Computed values

Within r2SCAN+rVV10, perovskite SrGeO3 (stress-free, space group Pm-3m, pseudocubic axes a ≤ b ≤ c) (remark: its symmetry isn't settled) is found to have a unit-cell dimension a of 3.797 Å, a cell parameter along the b axis of 3.797 Å, a c lattice parameter of 3.798 Å and a volume per formula unit of 54.76 Å^3.
Ir was studied in PBEsol, where its unit cell dimension a equals 3.8303 Å. Experimentally, it has a = 3.839 Å (293 K).
Within LDA, w-GaN with 41.7% Sc on the cation sublattice, ordered as complete columns parallel to c (fully relaxed Ga28Sc20N48 supercell) is found to have an a-axis length of 3.306 Å and a c-axis lattice constant of 5.110 Å.
Ni2VAl in Fm-3m was studied in r2SCAN (remark: the lattice has imaginary phonons at 295 K in one or more functionals), where its unit cell dimension a equals 5.7484 Å. Measurements on it find a = 5.8 Å.
Cu2ZrIn in Fm-3m was studied in PBEsol, where its unit cell dimension a equals 6.343 Å. Experimentally, Cu2ZrIn (Fm-3m) has a = 6.37 Å (diffraction).
Within r2SCAN+rVV10, wurtzite Al0.83Sc0.17N with Gd on 12.5% of the cation sites (stress-free, one quasi-random Al34Sc8Gd6N48 cell) (remark: not checked against measurements) is found to have an a-axis length of 3.282 Å and a c-axis lattice constant of 5.070 Å.
Within r2SCAN+rVV10, nitrogen-deficient layered hexagonal Al0.75Sc0.25N (no buckling allowed) with Zn at a cation fraction of 12.5% compensated by vacancies at 4.17% of the nitrogen positions (cell and ions relaxed to zero stress, single Al30Sc12Zn6N46 SQS cell) (remark: not checked against measurements) is found to have an a-axis length of 3.420 Å and a c-axis lattice constant of 4.289 Å.
(Li, In) co-doped layered hexagonal ZnO with 4.17% Li and 4.17% In on the cation sites, layers held flat (cell and ions relaxed to zero stress, single Zn44Li2In2O48 SQS cell) was studied in r2SCAN+rVV10 (remark: not checked against measurements), where its a-axis length equals 3.423 Å and its c-axis lattice constant equals 4.454 Å.
the (10-10)-plane 180° domain wall of wz-Al0.741Ca0.130Si0.130N (zigzag-type IDB*, one random solid-solution snapshot, N = 216 sites) was studied in r2SCAN+rVV10, where its monodomain lattice parameter a equals 3.167 Å and its unit-cell parameter c in the single-domain state equals 5.039 Å.
YMgZn in P-62m was studied in r2SCAN, where its unit cell dimension a equals 7.556 Å and its c lattice constant equals 4.119 Å.
Within LDA, polar orthorhombic (Pca21) HfO2 with Ti on 6.25% of the cation sites ((111) film at +3% biaxial strain, one quasi-random Hf30Ti2O64 cell) (remark: not checked against measurements) is found to have an a-axis length of 5.250 Å, a unit-cell edge b of 5.019 Å and a c-axis lattice constant of 5.024 Å.
Within r2SCAN+rVV10, Hf0.5Zr0.5O2 (polar orthorhombic Pca2₁) doped with Er on 6.25% of the cation sublattice and charge-balanced by vacancies on 1.56% of O sites (film orientation (111), -2% biaxial strain, Hf15Zr15Er2O63 simulation cell, one quasi-random structure) (remark: not checked against measurements) is found to have an a-axis length of 5.209 Å, a unit-cell edge b of 5.023 Å and a c-axis lattice constant of 5.068 Å.
a (101) superlattice of rutile TiO2 and SnO2 (1 and 1 cation planes in turn, stress-free, space group Pc, the ideal rutile cell's axes) was studied in PBEsol (remark: not checked against measurements), where its unit-cell dimension a equals 4.670 Å, its cell parameter along the b axis equals 4.694 Å, its c lattice parameter equals 3.094 Å, its volume per formula unit equals 33.92 Å^3 and its max. cell-angle deviation from 90° equals 0.2 degrees.
Within r2SCAN, Nd-doped wurtzite AlN with Nd on 16.7% of cation sites (cell and ions relaxed to zero stress, single Al40Nd8N48 SQS cell) (remark: not checked against measurements) is found to have an a-axis length of 3.242 Å and a c-axis lattice constant of 5.163 Å.
polar orthorhombic (space group No. 29) ZrO2 co-substituted with La (3.12% of cation sites) and Ga (3.12% of cation sites) plus compensating O-site vacancies (1.56% of O sites) (cell and ions relaxed to zero stress, single Zr30LaGaO63 SQS cell) was studied in HSE06 (remark: not checked against measurements), where its a-axis length equals 5.271 Å, its unit-cell edge b equals 5.054 Å and its c-axis lattice constant equals 5.107 Å.
Within r2SCAN+rVV10, perovskite CaZrO3 ((001) film at -1% biaxial strain, space group P21/m, pseudocubic axes a ≤ b) (remark: not checked against measurements) is found to have a unit-cell dimension a of 3.959 Å, a cell parameter along the b axis of 3.959 Å, a c lattice parameter of 4.030 Å, a volume per formula unit of 63.14 Å^3, an average cation–anion–cation bond angle between linked octahedra of 144.5 degrees and a max. cell-angle deviation from 90° of 2.0 degrees.